Computed values

Formula	Symmetry	Method	Remark	Result	observed
SrPdGe3	#107	r2SCAN+rVV10	-	net magnetization 0.00 μB per atom	-
MoNiSi	#62	r²SCAN	the crystal is unstable	negative of the reaction energy (−ΔE_r) with solid S 1.26 eV per S atom	-
monoclinic double perovskite Sr2YNbO6	-	HSE06	-	theoretical band gap E_g 4.89 eV	band gap = 3.9 eV (powder, diffuse reflectance)
O3-NaScO2	-	an optimally tuned hybrid (PBE-based)	-	min. direct gap minus E_g (optimally tuned hybrid DFT) 0.73 eV; tuned short-range Hartree–Fock exchange fraction 27.7 %; spatial spread of the Wannier orbital on which the hybrid functional is tuned 1.08 Å²	-